Calculations on HfVTi<sub>2</sub>O<sub>8</sub> (hafnium vanadium titanium oxide) [Cmm2, #35] with SCAN yield a net moment of 0.08 μB per atom.
With hybrid DFT (HSE06), we obtain for LaFe<sub>2</sub>BiO<sub>6</sub> (lanthanum iron bismuth oxide) [R32, #155] a net moment of 1.00 μB per atom.
With PBE+D3(BJ), we obtain for VSnTe<sub>4</sub> (vanadium tin telluride) [P2/m, #10] a net moment of 0.00 μB per atom.
Calculations on thortveitite-type Mn<sub>2</sub>P<sub>2</sub>O<sub>7</sub> [C2/m, #12] with PBE+U yield a net moment of 0.00 μB per atom.
With DFT (PBE), we obtain for Sr3FeWO7 [I4mm] (+1.8% shear strain between [001] and [110]) a net moment of 0.32 μB per atom.
Calculations on SrCaVMnO<sub>6</sub> [Pmmm, #47] with DFT (PBEsol) (remark: doubtful) yield a net moment of 0.23 μB per atom.
Calculations on the Cr-Co-Cu-Pb compound CrCoCuPb [F-43m, #216] with DFT (PBE) (remark: doubtful) yield a net moment of 0.71 μB per atom.
With DFT (PBEsol), we obtain for PFeO<sub>3</sub> [P4mm, #99] (under 5 GPa) a net moment of 0.95 μB per atom.
With DFT (PBE), we obtain for the Co-Cu-In-Ga compound Co<sub>2</sub>Cu<sub>2</sub>InGa [P-6m2, #187] a net moment of 0.37 μB per atom.
Calculations on MnVSb<sub>2</sub> (manganese vanadium antimonide) [P-3m1, #164] with DFT (PBEsol) yield a net moment of 1.12 μB per atom.
With DFT (r2SCAN), we obtain for MnFe2Pt4Ni5 [Pmmm] (+2% uniaxial strain along [100]) a net moment of 1.31 μB per atom.
Calculations on K<sub>2</sub>MoCl<sub>6</sub> (potassium molybdenum chloride) [Fm-3m, #225] with DFT (PBE) yield a net moment of 0.22 μB per atom.
Calculations on PrBi2O4I [P4/mmm] (+1% uniaxial strain along [100], other dimensions held) with DFT (PBEsol) yield a net moment of 0.23 μB per atom.
Calculations on PbCrBO<sub>4</sub> [Pnma, #62] with PBE+U yield a net moment of 0.00 μB per atom.
Calculations on Rb<sub>2</sub>KNiF<sub>5</sub> (rubidium potassium nickel fluoride) [P4/mbm, #127] with PBE+U yield a net moment of 0.22 μB per atom.
With r2SCAN+rVV10, we obtain for a sheet of Cr2IBr5 a net moment of 0.75 μB per atom.
Calculations on a sheet of CuBr2 with DFT (PBE) yield a net moment of 0.00 μB per atom.
Calculations on rock-salt NdS (uniaxial [001] strain of +1.2%) with PBEsol+U yield a net moment of 1.62 μB per atom.
Calculations on Cr<sub>2</sub>Te<sub>3</sub> (chromium telluride) [P-31c, #163] with DFT (LDA) yield a net moment of 1.19 μB per atom. Experiment gives it a net moment of 0.8 μB/atom (from magnetisation measurements).
With PBE+U, we obtain for Au<sub>2</sub>CoGeO<sub>4</sub> [Pc, #7] a net moment of 0.00 μB per atom.
With DFT (PBE), we obtain for HfCo<sub>3</sub>P<sub>2</sub> (hafnium cobalt phosphide) [P6/mmm, #191] a net moment of 0.15 μB per atom.
With vdW-DF, we obtain for 1T-FeCl<sub>2</sub> (in the unit cell of FeBr<sub>2</sub>) a net moment of 1.33 μB per atom. As measured, unstrained FeCl2 (R-3m) has a saturation moment per atom of 1.467 μB (single crystal, in a saturating field, 4.2 K, saturation magnetisation above the metamagnetic transition).
With DFT (LDA), we obtain for RuPd<sub>2</sub>Co<sub>3</sub>Si<sub>3</sub> (ruthenium palladium cobalt silicide) [Amm2, #38] (shear strain of +2.25% between the [001] and [100] directions) a net moment of 0.07 μB per atom.
Calculations on MnTe [R-3m] with WC yield a net moment of 0.00 μB per atom.
Calculations on GdCo2Ge2 [I4/mmm] with DFT (r2SCAN) yield a net moment of 1.45 μB per atom.
With DFT (r2SCAN), we obtain for BiMn2SbO6 [R3] a net moment of 0.80 μB per atom.
Calculations on CrTi<sub>5</sub>ZrN<sub>7</sub> (chromium titanium zirconium nitride) [I4mm, #107] with DFT (r2SCAN) yield a net moment of 0.17 μB per atom.
With PBE+U, we obtain for Sr<sub>3</sub>B<sub>2</sub>V<sub>3</sub>O<sub>12</sub> [P-62m, #189] a net moment of 0.15 μB per atom.
With DFT (PBEsol), we obtain for the Mn-Co-Pt compound MnCoPt<sub>6</sub> [P4mm, #99] (uniaxial [100] strain of +1%) a net moment of 0.00 μB per atom.
Calculations on the Ti-Co-Al compound TiCo<sub>2</sub>Al<sub>2</sub> [I4/mmm, #139] (+2% biaxial strain in (001), no Poisson relaxation) with DFT (PBE) yield a net moment of 0.53 μB per atom.
Calculations on CoCu [P63/mmc] (+1.5% biaxial strain in the (0001) plane) with DFT (LDA) yield a net moment of 0.81 μB per atom.
With rev-vdW-DF2, we obtain for MoVSe<sub>4</sub> (molybdenum vanadium selenide) [P-6m2, #187] a net moment of 0.13 μB per atom.